RhNi4Al5 (P3m1, no. 156), at 2 GPa by r2SCAN+rVV10 => density of states within about 0.2 eV of the Fermi level 0.545 states/eV per atom
ZrIrAs (P4/nmm, no. 129) by mTASK => density of states within about 0.4 eV of the Fermi level 0.460 states/eV per atom
Hg5CrNi2O8 (P4/mmm, no. 123) by DFT (PBEsol) (remark: doubtful: it relaxed to a cell whose proportions differ from the given one's by over 8%) => density of states within about 0.4 eV of the Fermi level 0.464 states/eV per atom, spin polarisation near the Fermi level -12.64 %, elastic constant C11 187.9 GPa, elastic constant C12 158.4 GPa, elastic constant C13 117.8 GPa, elastic constant C33 106.7 GPa
C10H5ClF2As2OS (P-1, no. 2) by mTASK => hole mass (harmonic mean over directions) 2.623 m_e
Ag4AlSnSb2 (P-4m2, no. 115), on the lattice of Ag4InSnSb2 by DFT (PBEsol) => mean distance to the nearest neighbour 2.960 Å, mean distance from the Al site to its 12 nearest neighbours 3.071 Å
Sr3Sn2GeF18 (R32) by r2SCAN+rVV10 => calculated band gap 6.38 eV
rutile ruthenium dioxide, +2.25% shear strain between [100] and [001] by DFT (PBEsol) => calculated band gap 0.00 eV; vs experimental value: unstrained RuO2 (P42/mnm): band gap 0 eV (a metal, no gap)
C4H6N6S3 (C2/c) by DFT-LDA (remark: doubtful) => mean electron effective mass 6.18 m_e